Simulation summary

Formula & Symmetry & Case & Theory & Result & observed \\
\hline
Sr$_2$ScTe$_3$F & I4mm & pressure: 3 GPa & GGA-PBE & a 5.507 angstrom; cell parameter along the c axis 14.46 angstrom; ρ 4.712 g/cm3; mean NN distance 2.564 angstrom & - \\
MgZnSnO4 & Imma & +1.6% biaxial strain in the (001) plane & GGA-PBEsol & a 6.179 angstrom; b lattice parameter 6.207 angstrom; cell parameter along the c axis 8.412 angstrom; ρ 5.608 g/cm3; mean NN distance 2.011 angstrom; shortest center-to-vertex distance in the Zn coordination polyhedron 2.086 angstrom & - \\
CuInW2O8 & C2/c & -0.5% biaxial strain in the (001) plane & GGA-PBEsol & a 9.497 angstrom; b lattice parameter 11.58 angstrom; cell parameter along the c axis 4.998 angstrom; ρ 8.149 g/cm3; mean NN distance 1.899 angstrom; shortest center-to-vertex distance in the Cu coordination polyhedron 2.043 angstrom & CuInW2O8 (C2/c): a = 9.658, b = 11.65, c = 4.986 Å (X-ray diffraction, on the paper's own axes) \\
MgLu$_4$Pd$_2$Zn & R$\bar{3}$m & - & GGA-PBE & a 4.957 angstrom; cell parameter along the c axis 24.35 angstrom; ρ 9.637 g/cm3; mean NN distance 2.976 angstrom; shortest center-to-vertex distance in the Mg coordination polyhedron 3.075 angstrom; maximum first-shell bond length around magnesium 3.426 angstrom & - \\
NbCoPtSi$_3$ & Pmc2$_1$ & - & GGA-PBE & a 3.519 angstrom; b lattice parameter 9.339 angstrom; cell parameter along the c axis 5.333 angstrom & - \\
Cu$_6$STe$_5$ & Pmm2 & - & PBE+D3(BJ) & a 3.267 angstrom; b lattice parameter 3.911 angstrom; cell parameter along the c axis 19.19 angstrom; ρ 7.120 g/cm3; mean NN distance 2.510 angstrom; shortest center-to-vertex distance in the Cu coordination polyhedron 2.262 angstrom & - \\
graphite (carbon) & P6$_3$/mmc & +0.5% (0001) biaxial strain & r2SCAN+rVV10 & a 2.470 angstrom; cell parameter along the c axis 6.679 angstrom; ρ 2.261 g/cm3; mean NN distance 1.426 angstrom; shortest center-to-vertex distance in the C coordination polyhedron 1.426 angstrom; maximum first-shell bond length around carbon 1.426 angstrom & unstrained C (graphite, P63/mmc): a = 2.456, c = 6.706 Å; unstrained C (hexagonal, P63/mmc): density 2.26 g/cm³ (293 K) \\
LiSbO$_2$ & P4mm & -0.8% uniaxial strain parallel to [110] & rev-vdW-DF2 & a 3.777 angstrom; cell parameter along the c axis 4.109 angstrom; ρ 4.553 g/cm3; mean NN distance 1.992 angstrom; shortest center-to-vertex distance in the Sb coordination polyhedron 2.103 angstrom; maximum first-shell bond length around antimony 2.103 angstrom & - \\
Rb$_2$CrVF$_{10}$ & Pmc2$_1$ & - & PBE+U & a 5.711 angstrom; b lattice parameter 7.879 angstrom; cell parameter along the c axis 10.55 angstrom & - \\
Zn2SSe & R3m & +1.2% uniaxial strain along [0001] & GGA-PBEsol & a 3.876 angstrom; cell parameter along the c axis 19.29 angstrom; ρ 4.799 g/cm3; mean NN distance 2.357 angstrom; shortest center-to-vertex distance in the S coordination polyhedron 2.328 angstrom; maximum first-shell bond length around sulfur 2.357 angstrom & - \\
ZnSiS$_3$ & R3c & -1% uniaxial strain parallel to [0001] & GGA-PBE & a 6.089 angstrom; cell parameter along the c axis 16.08 angstrom; ρ 3.659 g/cm3; mean NN distance 2.299 angstrom; shortest center-to-vertex distance in the Si coordination polyhedron 2.270 angstrom; maximum first-shell bond length around silicon 2.477 angstrom & - \\
HfTi$_7$Si$_8$ & Cm & -2.4% uniaxial strain parallel to [010] & r²SCAN & a 10.09 angstrom; b lattice parameter 7.129 angstrom; cell parameter along the c axis 6.636 angstrom; ρ 5.137 g/cm3; mean NN distance 2.467 angstrom; shortest center-to-vertex distance in the Si coordination polyhedron 2.344 angstrom & - \\